Experimentally, As2O3 (phase not stated) has a band gap of 4.0 eV (approximate value). As2O3 (diarsenic trioxide) in Fdd2 was studied in HSE06, where its calculated band gap equals 4.65 eV.
Within r2SCAN+U, Pb2FeVO6 in P4/mmm is found to have a volume of 12.2 Å³/atom.
Ni7 O8 in Fm-3m (transition: Néel) was studied in r2SCAN linear response, where its Curie-Weiss temperature by linear response equals -500 K, its magnon bandwidth by linear response equals 175 meV and its magnon speed by linear response equals 58.5 km/s.
As measured, RbSr2Nb3O10 (P4/mmm) has a volume of 14.48 Å³/atom (diffraction). Dion–Jacobson RbSr2Nb3O10 was studied in HSE06, where its volume equals 14.7 Å³/atom.